compound, symmetry, system, method, remark, cell volume per atom [Å3/atom], measured
orthorhombic IrB2 (iridium diboride), Pmmn, at 15 GPa, PBEsol, -, 9.0, -
tetragonal GaFe2Mn, P4/mmm, -, HISS, doubtful, 14.1, -
hexagonal iron germanide, -, uniaxial strain ∥ [0001]: +3%, MACE-MPA-0 (machine-learned potential), -, 14.5, unstrained FeGe (P213): volume 12.89 Å³/atom (diffraction)
monoclinic C28H22O2S4, P21/c, at 4 GPa, rVV10, -, 9.0, "C28H22O2S4 (P21/c) at ambient pressure: volume 10.96 Å³/atom (173 K, diffraction)"
tetragonal Mg4HgS5, I-4, uniaxial strain ∥ [110]: +1.5%, CHGNet 0.3.0 (machine-learned potential), -, 24.0, -
Ga4Te2SeS, Pm, -, HSE06+D3, -, 27.3, -
hexagonal Ag15Pt, P-6m2, -, r2SCAN, -, 17.2, -
Sc4Sb2PSe, P4/mmm, -, MS-PBEl, -, 22.8, -
tetragonal IrHf2, I4/mcm, -, r2SCAN, -, 19.7, -
tetragonal Al6PtNi3Ru2, P4/mmm, -, r2SCAN, -, 12.8, -
inverse Heusler CoFe2Ge, -, -, PBEsol, -, 11.3, -
rhombohedral YNaPo2, R-3m, -, PBEsol, -, 32.9, -
Pt8Li, I4/mmm, -, PBEsol, -, 14.6, -
orthorhombic Mg8SeTe7, Fmm2, (100) plane strained biaxially by +1.5%, PBEsol, -, 32.9, -
MgBi2O6, P42/mnm, +2% biaxial strain in the (001) plane, MACE-MPA-0 (machine-learned potential), -, 13.7, -
Nb4MoGa, P4/mcc, -, r2SCAN, -, 17.8, -
orthorhombic PbMgNaCs, Ama2, -, r2SCAN, -, 41.9, -
orthorhombic YTaO4 (yttrium tantalate), Cmc21, -, PBEsol, -, 13.1, YTaO4 (P2/c): volume 12.21 Å³/atom (diffraction)
4H-zinc sulfide, P63mc, uniaxial strain ∥ [0001]: -1%, PBEsol, -, 19.1, "unstrained ZnS (4-layer polytype, P63mc): volume 19.81 Å³/atom (diffraction)"
orthorhombic GaAlV6, Amm2, -, SevenNet-0 (machine-learned potential), -, 14.0, -
monoclinic In2Si2O7 (indium disilicate), P21/m, uniaxial strain ∥ [100]: +0.75%, PET-OMat-S (machine-learned potential), -, 12.3, "unstrained In2Si2O7 (C2/m): volume 11.89 Å³/atom (300 K, diffraction)"
tetragonal Al5Ni4Ti, P4/mmm, (001) plane strained biaxially by -1%, r2SCAN, -, 12.4, -
ReCo2Si, Fm-3m, -, SevenNet-0 (machine-learned potential), -, 11.7, -
Ba2PbS3, P-3m1, P-3m1 order with 33% unlike pairs, PET-OMat-S (machine-learned potential), -, 31.4, -
monoclinic Ir2PtCoGe2Si6, Pm, -, MACE-MPA-0 (machine-learned potential), -, 15.7, -
Ti4Mo3, Cm, at 10 GPa, PET-MAD-S 1.6 (machine-learned potential), -, 15.4, -
triclinic C34H42N6NiS4, P-1, -, vdW-DF3-opt1, -, 9.7, "volume 10.96 Å³/atom (296 K, diffraction)"
Ge5Si2, R3m, at 1.5 GPa, r2SCAN, -, 21.6, -
hexagonal NiFeP, P-62m, -, MACE-MPA-0 (machine-learned potential), -, 10.9, -
D022 NbPd3, I4/mmm, at 4 GPa, PET-MAD-S 1.6 (machine-learned potential), -, 15.0, NbPd3 (I4/mmm) at ambient pressure: volume 15.01 Å³/atom (diffraction)
monoclinic Pb2Ca2KRb3, Pm, -, r2SCAN, -, 52.2, -
Pb2Cd2SnS5, I4mm, +0.5% biaxial strain in the (110) plane, r2SCAN, -, 24.4, -